Simulation summary

At the PBEsol level, bcc Fe (Im-3m) shows an elastic constant C<sub>12</sub> of 169.5 GPa, an elastic constant C<sub>44</sub> of 122.4 GPa, a largest local magnetic moment (spin contribution) of 2.102 Bohr magnetons, a polycrystalline Poisson's ratio ν (Hill average) of 0.302, a longitudinal acoustic velocity (polycrystalline average) of 6.388 km/s and a transverse acoustic velocity v<sub>T</sub> in polycrystalline form of 3.399 km/s. Measurements on it find a C12 of 135 GPa (α, single crystal, 298 K), a C44 of 116 GPa (bcc, 250 K), an ordered moment of 2.2 μB (bcc, for Fe, 0 K, neutron diffraction), a Poisson's ratio of 0.29 (polycrystal, 295 K), a longitudinal speed of sound of 5900 m/s (typical value) and a transverse speed of sound of 3.23 km/s (polycrystal, 293 K).

According to r2SCAN, Ni (Fm-3m) has an elastic constant C<sub>12</sub> of 173.4 GPa, an elastic constant C<sub>44</sub> of 143.3 GPa, a largest local magnetic moment (spin contribution) of 0.742 Bohr magnetons, a polycrystalline Poisson's ratio ν (Hill average) of 0.291, a longitudinal acoustic velocity (polycrystalline average) of 6.232 km/s and a transverse acoustic velocity v<sub>T</sub> in polycrystalline form of 3.382 km/s. As measured, it has a C12 of 147.3 GPa (fcc), a C44 of 124.7 GPa (cubic, single crystal, 298 K), an ordered moment of 0.62 μB (for Ni, neutron scattering), a Poisson's ratio of 0.3 (fcc), a longitudinal speed of sound of 5630 m/s (from measured elastic properties) and a transverse speed of sound of 3 km/s (298 K).

At the r2SCAN level, fcc Co shows an elastic constant C<sub>12</sub> of 170.9 GPa, an elastic constant C<sub>44</sub> of 164.6 GPa, a largest local magnetic moment (spin contribution) of 1.969 Bohr magnetons, a polycrystalline Poisson's ratio ν (Hill average) of 0.281, a longitudinal acoustic velocity (polycrystalline average) of 6.224 km/s and a transverse acoustic velocity v<sub>T</sub> in polycrystalline form of 3.432 km/s. Experiment gives it a C12 of 160 GPa (298 K), a C44 of 92 GPa (298 K) and a Poisson's ratio of 0.337 (β (fcc), 298 K). Experiment gives Co (P63/mmc) a longitudinal speed of sound of 5.88 km/s (293 K). Experiment gives Co (cubic close-packed (fcc), nanocrystalline, Fm-3m) an ordered moment of 1.8 μB (film, 21.6 nm, for Co, 300 K, SQUID magnetometry). Experiment gives Co (hcp, P63/mmc) a transverse speed of sound of 3037 m/s (polycrystal).